Calculated properties

crystal	space group	system	observed	functional	average volume per atom [A^3/atom]
NaLiNi2O4	C2/m, no. 12	+2% biaxial strain parallel to (001)	-	PET-OMat-S (machine-learned potential)	9.7
CdZnSe2	R-3m, no. 166	-	-	PET-OMAD-S (machine-learned potential)	20.3
Hf3Zr3Al6C10	P3m1	+4.5% biaxial strain in the (11-20) plane	-	PBE	13.0
cubic KNbO3	-	+1.5% biaxial strain parallel to (001)	unstrained KNbO3 (P4mm): volume = 12.98 Å³/atom (diffraction)	PET-OMAD-S (machine-learned potential)	13.0
MnFe3	Pmm2, no. 25	+0.8% biaxial strain parallel to (010)	-	PBE	10.5
ZrN	P-6m2	-	ZrN (Fm-3m): volume = 11.99 Å³/atom (diffraction)	PBEsol	12.0
InGaAlAs3	Imm2, no. 44	-	-	r2SCAN	24.6
Ga3AlP4	Amm2, no. 38	-	-	PBEsol	20.2
NaMnH4	Cmmm	-	-	PBEsol	9.9
Pb3ZrTi2O9	Pmm2, no. 25	+2% biaxial strain parallel to (010)	-	PET-OMat-S (machine-learned potential)	14.7
NiAuSn8	C222, no. 21	-	-	r2SCAN	24.1
TiGeSi	F222, no. 22	-	-	PBEsol	14.6